Calculated properties

Within r2SCAN+D3, skutterudite PrRu4P12 is found to have a lattice parameter a of 8.041 Å. Experimentally, PrRu4P12 (Im-3) has a = 8.049 Å (skutterudite).

Within r2SCAN+D4, CsCl-type CsAu (Pm-3m) is found to have a computed bandgap of 1.29 eV. Experimentally, CsAu (Pm-3m) has an optical gap of 2.6 eV (optical absorption).